Calculated properties

Compound	Space group	System	experimental value	Method	Remark	Result
4Hb-tantalum disulphide	-	wavelength: 633, thickness: 10	-	r2SCAN+rVV10	-	b* 5; C* 6; solar absorption efficiency of a flat surface 64 %; visible light transmittance of a film 10 nm thick 65 %; spectral width of the hyperbolic region 0.42 eV; ΔR between polarizations at 633 nm 12 points
potassium calcium triiodide	Cmcm	-	-	DD-r2SCANH with spin-orbit coupling	-	DD-r2SCANH minimum direct gap minus fundamental gap 0.15 eV
Rb4HgC16	P-3m1	-	-	r2SCAN meta-GGA	-	enthalpy of formation -0.05 eV/atom
lithium cesium tungstate	P63	-	-	r2SCAN meta-GGA	-	ε∞ 2.50; frequency of the softest optical mode at the Brillouin-zone center 16 1/cm; ω_max(Γ) with LO–TO splitting 974 1/cm
AgScP2S6	P-31c	-	-	r2SCAN+D4	without LO-TO splitting	highest phonon wavenumber at q = 0 (without LO–TO splitting) 569 1/cm
phosphonitrile chloride	I-42d	-	-	r2SCAN+D4	-	computed min. direct gap 4.03 eV
B2 LaMg	Pm-3m	-	volume 31.17 Å³/atom (diffraction)	r2SCAN meta-GGA	-	volume 31.5 A^3/atom
Ni3PbBiS2	R-3m	-	-	r2SCAN meta-GGA	-	volume 18.0 A^3/atom
FeNiSi2(001) slab	P21	spin-unpolarized	-	r2SCAN meta-GGA	-	surface energy γ 2.13 J/m^2
YIrP	P-6m2	-	-	r2SCAN meta-GGA	-	volumetric mass density 9.16 g cm⁻³; cohesion energy 6.17 eV/atom; N(EF) 0.636 per eV per atom
calcium subnitride	R-3m	wavelength: 1550, thickness: 10	-	DFT (PBEsol)	-	smallest principal value of ħω_p 0.95 eV; intermediate-to-maximum principal plasma frequency ratio 1; energy width ΔE of the transparent range above the lowest plasmon resonance 0.30 eV; power reflection coefficient at 1550 nm 66 %; plasmonic quality factor −ε1/ε2 at 1550 nm 3.43; CIELAB L* 56
potassium azide	C2/m	-	KN3 (I4/mcm): electronic permittivity 2.3	r2SCAN meta-GGA	-	ε∞ 2.51
Tl4SnSe3	I4cm	-	-	r2SCAN+rVV10	-	total magnetic moment per atom 0.00 μB per atom
Sc2PtGa3	P3m1	-	-	PBEsol, fully quasi-harmonic	-	full-QHA αV/3 at room temperature (PBEsol) 11.8 ppm/K
AlSeCl	Pnma	-	-	DD-RSH-CAM with spin-orbit coupling	-	computed bandgap difference (lowest direct − fundamental, DD-RSH-CAM) 0.06 eV
GdFe3B2	P6/mmm	-	-	r2SCAN meta-GGA	-	bulk modulus B 166 GPa